First-principles data

Within r2SCAN, half-Heusler LuAuSn is found to have an atomic volume of 24.1 Å3/atom. Experiment gives LuAuSn (F-43m) a volume of 23.58 Å³/atom (diffraction).
Within PBEsol+D3(BJ), wurtzite aluminium arsenide (P6_3mc) is found to have a bulk elastic modulus of 77 GPa. Experimentally, AlAs (zincblende, F-43m) has a bulk modulus of 77 GPa.
Within HSE06, Cd1 Mg1 S1 Se1 (P3m1) is found to have a calculated Eg^dir of 2.352 eV.
In1 N5 Sc4 (Immm) was studied in LDA, where its CBM effective mass equals 0.29 m0.
Within PBEsol, Al1 In1 N4 Y2 (P3m1) (ordered P3m1 structure with 20% unlike-atom pairs) is found to have an energy measured from that of the P3m1 ordering with an unlike-pair fraction of 40% of -4.094 meV atom⁻¹.
Al2 As2 Ga3 N3 (R3m) was studied in r2SCAN (remark: doubtful: it includes the strain energy of another functional's geometry), where its formation energy from the elements equals -0.41 eV per atom.
Cl1 F1 Pb1 (F-43m) was studied in PET-OMat-S (machine-learned potential), where its atomic volume equals 24.1 Å3/atom. Experimentally, Cl1 F1 Pb1 (P4/nmm) has a volume of 20.32 Å³/atom (diffraction).
Within PET-MAD-S 1.6 (machine-learned potential), HfTiO4 (P21/c) (+1% uniaxial strain along [100]) (remark: without LO-TO splitting) is found to have a highest optical phonon frequency at Γ of 793 cm^-1.
Within PBEsol, stannite CZGeSe (I-42m) (ε_biax = +3% in the (001) plane, all other strains zero) is found to have an E_strain of 16.32 meV atom⁻¹ and a mean biaxial stress (tension positive) of 3.893 GPa.
Within PBEsol, CdGeAs2 (cadmium germanium diarsenide) (Aem2) (biaxial ε∥ = -0.8%, (100) plane) is found to have an atomic volume of 24.9 Å3/atom.
Within PBE, a two-dimensional structure of Bi1 Ga1 Ge1 Te4 (constrained to the GeBiSbTe4 lattice) is found to have a DOS within ~0.2 eV of EF of 0.300 states/eV per atom.
Within BLYP, Al1 Bi1 La1 O6 Sc1 (R3) (remark: doubtful: it includes the strain energy of another functional's geometry) is found to have a formation energy from the elements of -2.88 eV per atom.